compound & symmetry & case & measured & method & mean atomic volume [Å³/atom] \\
\hline
Zr3IrNi2Zn3 & P-62m & - & - & r2SCAN+rVV10 & 16 \\
LiAgZnBr4 & I-4, no. 82 & - & - & r2SCANh & 28 \\
rhombohedral Al4C3 & R-3m & +1.2% uniaxial strain along [11-20] & unstrained Al4C3 (R-3m): volume 11.42 Å³/atom (diffraction) & DFT (r2SCAN) & 12 \\
TiNb2N & P4/nmm, no. 129 & - & - & DFT-LDA & 13 \\